Computed values

tantala (Ta2O5) (I4/mmm), under an applied pressure of 2 GPa by r²SCAN -> theoretical direct band gap 2.155 eV; vs expt.: Ta2O5 (Amm2) at ambient pressure: band gap = 4.0 eV (powder, diffuse reflectance)
Al2PAs (R3m), (0001) in-plane biaxial strain of -2.4% by GW (G₀W₀@PBE) -> theoretical direct band gap 2.864 eV